At the PBE0@PBE level, In4Se3S (space group P3m1) shows a calculated largest spacing between adjacent energy levels near the Fermi level of 1.749 eV and a calculated ε(lowest unoccupied) − ε(highest occupied) of 1.749 eV.
According to LDA, the (010) orthorhombic NiZrSi2 surface (space group Pmn2_1) (film thickness 11.3 Å) has a γ_surf of 2.43 J/m2.
According to GGA-PBE, chalcopyrite ZnGeAs2 has a highest Γ-point phonon frequency of the simulation cell of 256.6 cm^-1.
At the PBE+D3 level, monoclinic ordered InP0.75As0.125Sb0.125 (space group Cm) (remark: doubtful: it includes the strain energy of another functional's geometry) shows a formation energy per atom of -0.23 eV/atom.
According to HSE06@PBE, the (100) surface of GeSe2 (space group Fdd2) (9.8 Å film) has a CBM depth below vacuum of 4.10 eV.
According to PET-OMAD-S+D3(BJ) (machine-learned potential), monoclinic ordered In0.25Sc0.125Ga0.125Al0.5N (space group Cm) has a formation energy per atom of -1.02 eV/atom.
According to SevenNet-l3i5 (machine-learned potential), the (001) monoclinic CoIrGeSi surface (space group P2_1) (film thickness 14.3 Å) has a γ_surf of 1.34 J/m2.
Experimentally, GaTe (C2/m) has a volume of 29.94 Å³/atom (diffraction). At the SevenNet-l3i5+D3(BJ) (machine-learned potential) level, monoclinic GaTe (space group C2/m) shows a V/N of 28.9 Å^3/atom.
At the GFN1-xTB (tight binding) level, the neutral V_Ge defect (next to 4 Si) in orthorhombic Ge3Si2C (space group Imm2) (supercell of 30 atoms) shows a DOS near E_F (about ±0.4 eV) of 0.070 states/eV per atom.
According to r²SCAN, the Ga_Sn defect (site 2 of 2) in monoclinic Sn3HfO8 (space group P2/m) (1 out of 6) (remark: doubtful) has a net magnetic moment of the simulation cell (spin only) of 0.159 μ_B and a largest local magnetic moment (spin contribution) of 0.046 μ_B.
At the LDA level, orthorhombic SnZrS4 (space group Imma) (remark: doubtful: the gap is so narrow that the bands may be inverted) shows a m_e* of 0.52 m₀.
In experiments on Ni5Y (P6/mmm), the volume is 13.58 Å³/atom (diffraction). At the GGA-PBEsol level, CaCu5-type Ni5Y shows a V/N of 13.0 Å^3/atom.
At the HSE06 level, the (001) rock-salt PbSe surface (space group Fm-3m) (film thickness 18.5 Å) shows a VBM depth below vacuum of 4.68 eV.
According to HSEsol, orthorhombic AlGaInAs3 (space group Pmm2) has a calculated largest spacing between adjacent energy levels near the Fermi level of 1.496 eV and a calculated ε(lowest unoccupied) − ε(highest occupied) of 1.496 eV.
According to GGA-PBE, tetragonal ordered CsCaBr2.5Cl0.5 (space group I4/mmm) (remark: doubtful: the cell and its end members may not have kept one structure) has an alloy formation enthalpy from the Pm-3m parent compounds CsCaBr3 and CsCaCl3 of 1.410 meV per atom.
According to HSE06@PBE, the (110) surface of Ga2PAs (space group Pmc21) (3.4 Å film) has a CBM depth below vacuum of 3.17 eV.